Simulation summary

Na2Ba2H3F3 (space group P-4m2), at 12 GPa
functional: mBJ
calculated minimum direct band gap: 5.490 eV

orthorhombic sodium metatantalate (space group Pnma), at 8 GPa
functional: DFT-PBEsol
remark: without LO-TO splitting
highest optical phonon frequency at Γ: 966 cm⁻¹

MoPt2-type Pt2V
functional: DFT-PBE
V/N: 14.7 Å3/atom
experiment: volume = 14.39 Å³/atom (diffraction)

rhombohedral ZrSnO3 (space group R3m)
functional: PET-MAD-S 1.6+D3(BJ) (machine-learned potential)
V/N: 14.5 Å3/atom

trigonal Ge2As2Te5 (space group P-3m1), +1.5% biaxial strain in the (0001) plane
functional: rev-vdW-DF2
V/N: 28.0 Å3/atom

triclinic lithium ditungstate (Li2W2O7) (space group P-1), +1% biaxial strain in the (001) plane
functional: DFT (r2SCAN)
V/N: 12.5 Å3/atom
experiment: unstrained Li2W2O7 (P-1): volume = 12.26 Å³/atom (diffraction)

cubic ordered CdSe0.75S0.25 (space group Pm-3m), +2% biaxial strain in the (001) plane, other dimensions held
functional: DFT (LDA)
total energy per atom referenced to zero strain: 9.255 meV atom⁻¹
average in-plane stress (tensile positive): 3.256 GPa

tetragonal LiInO (space group P4/mmm)
functional: DFT-PBEsol
ρ: 5.767 g/cm^3
mean NN distance: 2.149 angstrom
lattice parameter a: 2.983 angstrom
lattice constant c: 4.459 angstrom
⟨d_NN⟩ (Li site, 2-fold coordination): 2.109 angstrom

Hf3Zr2N5 (space group C2/m), +1.5% biaxial strain in the (001) plane
functional: DFT-PBEsol
N(E) within ~0.2 eV of E_F: 0.338 states/eV per atom

Ti2CN (space group R-3m)
functional: DFT-PBEsol
N(E) within ~0.2 eV of E_F: 0.324 states/eV per atom
mean magnitude of the group velocity on the Fermi surface: 6.104 10⁵ m/s

rocksalt lanthanum monoarsenide (space group Fm-3m)
functional: revPBE
V/N: 30.3 Å3/atom
experiment: volume = 29.09 Å³/atom (diffraction)

tetragonal ZrNbO4 (space group P-4m2), +2.4% biaxial strain in the (001) plane
functional: DFT-PBE
remark: doubtful: the average over energy may be far from the value at the Fermi level itself, and can even change the other way
N(E) within ~0.2 eV of E_F: 0.650 states/eV per atom

Al2PAs (space group R3m), at 4 GPa
functional: DFT-PBEsol
calculated minimum direct band gap: 2.059 eV

alpha-plumbous oxide, -0.5% biaxial strain in the (001) plane
functional: DFT (LDA)
total energy per atom referenced to zero strain: 0.411 meV atom⁻¹
average in-plane stress (tensile positive): -0.662 GPa

monoclinic CuAsBr2I2 (space group P2/m), at 1.5 GPa
functional: PBE+D3(BJ)
V/N: 26.9 Å3/atom

rhombohedral ordered Sn0.2Ge0.8S0.2Te0.8 (space group R3m), +1% uniaxial strain along [11-20]
functional: rev-vdW-DF2
electron effective mass m*: 0.25 mₑ